formula & symmetry & system & method & cell volume per atom [Å3/atom] & lab value \\
\hline
rhombohedral ordered Ge$_{0.5}$Si$_{3.5}$C & R3m & -1% biaxial strain in the (11-20) plane & SevenNet-0 (machine-learned potential) & 16.1 & - \\
rhombohedral Ga1 Li1 O2 & R$\bar{3}$m & - & DFT-PBEsol & 10.8 & Ga1 Li1 O2 (Pna21): volume = 10.75 Å³/atom (diffraction) \\